Computed values

CuBiTe (Pmn2₁) was studied in HSE06, where its formation enthalpy equals -0.03 eV per atom.
Within r2SCAN+rVV10, ScGe₂SbSe₅ (P3m1) is found to have a mass per unit volume of 5.225 g cm⁻³, an average nearest-neighbour interatomic distance of 2.657 Å, a unit cell dimension a of 3.865 Å, a length of lattice vector c of 17.36 Å and an avg. NN distance at the Sb site (6 neighbors) of 2.891 Å.
Within r2SCAN, Li2Au2TiS4 (I-42m) is found to have an average ε∞ of 6.307 and a long-wavelength refractive index n∞ averaged over polarisation directions of 2.511.
Within PET-MAD-S 1.6+D3(BJ) (machine-learned potential), ordered AlTe₀.₇₅S₀.₂₅ (Cm) is found to have a formation enthalpy of -0.55 eV per atom.
Within PBEsol, Ag2AlBS4 (I-4) (-0.75% biaxial strain in the (001) plane) is found to have a static relative permittivity of 9.1.
Within LDA, AlTe (Fm-3m) (+1.5% uniaxial strain along [001]) is found to have an average volume per atom of 23.9 Å^3/atom.
Zn6S5Se (Pmm2) was studied in PET-MAD-S 1.6 (machine-learned potential), where its average volume per atom equals 20.1 Å^3/atom.
Within PET-OMat-S (machine-learned potential), Co₂FeAl (P4/mmm) is found to have an average volume per atom of 11.5 Å^3/atom.
Within r2SCAN, K₂PbSTe (P2₁/m) (+1.2% shear strain between [100] and [010]) is found to have an average nearest-neighbour interatomic distance of 2.895 Å, a minimum distance from Pb to its nearest neighbors of 2.564 Å and a longest Pb bond length in the first coordination shell of 2.564 Å.
Cd5S3Te2 (I-4m2) (-0.75% uniaxial strain along [001]) was studied in PET-OMAD-S+D3(BJ) (machine-learned potential) (remark: without LO-TO splitting), where its highest phonon wavenumber at q = 0 (without LO–TO splitting) equals 286 cm⁻¹.
Within WC, Sr₄P₂ClBr (P2/m) (remark: doubtful) is found to have an average electron effective mass of 0.44 m_0.
SrPb₂O₂Br₂ (C2/m) was studied in HSE06, where its computed minimum direct energy gap equals 3.415 eV.
Within r2SCAN, NbAu₂ (P6/mmm) is found to have a formation enthalpy of -0.17 eV per atom.
RbLiGeF₆ (P312) (+3.6% shear strain between [0001] and [1-100]) was studied in DD-RSH-CAM, where its computed energy band gap equals 13.96 eV.
Li₂RaSiS₄ (I4̄2m) was studied in HSE06, where its computed energy band gap equals 3.85 eV.
Within r2SCAN, SrAl₄O₇ (C2/c) (+1% uniaxial strain along [010]) is found to have a unit cell dimension a of 13.02 Å, a b-axis lattice constant of 9.120 Å, a length of lattice vector c of 5.538 Å, a mass per unit volume of 3.235 g cm⁻³, an average nearest-neighbour interatomic distance of 1.812 Å and a minimum distance from Al to its nearest neighbors of 1.728 Å. In experiments on SrAl4O7 (C2/c), a = 13.039, b = 9.011, c = 5.536 Å (crystal structure refinement, on the paper's own axes). In experiments on SrAl4O7 (β, orthorhombic, Cmme), the density is 4.84 g/cm³ (single crystal, X-ray density, phase prepared at high pressure).
Within HISS, VGeO4 (I-4) (-3% uniaxial strain along [001], other dimensions held) is found to have a lowest Γ-point phonon frequency excluding acoustic modes (imaginary reported as negative) of 130.6 cm⁻¹.
Bi2S2Te (I4/mmm) was studied in HSE06, where its average volume per atom equals 27.3 Å^3/atom.
Within r2SCAN0, Zn₆SeTe₅ (P3m1) is found to have a computed minimum direct energy gap of 2.595 eV.
Within evGW0@r2SCAN, MgAg₂SnSe₄ (I4̄) is found to have a computed energy band gap of 1.29 eV.
Within PET-OMAD-S (machine-learned potential), Sc6AlN7 (Immm) (+0.8% biaxial strain in the (001) plane) (remark: without LO-TO splitting) is found to have a highest phonon wavenumber at q = 0 (without LO–TO splitting) of 690 cm⁻¹.
SrCaMgBiSb (Cmc2₁) was studied in r2SCAN, where its lowest Γ-point phonon frequency excluding acoustic modes (imaginary reported as negative) equals 49.80 cm⁻¹, its κl,avg (300 K) equals 1.621 W/m-K and its isotopically pure lattice thermal conductivity κ_pure at 300 K, averaged over x, y and z equals 1.640 W/m-K.
TiV₂ (Cmmm) was studied in PET-OMat-S (machine-learned potential), where its formation enthalpy equals 0.05 eV per atom.
TiV₅C₄N₂ (C2) was studied in PET-OMAD-S (machine-learned potential), where its S-wave velocity of the polycrystalline material equals 5.380 km/s and its Debye temperature (elastic) equals 859.9 K.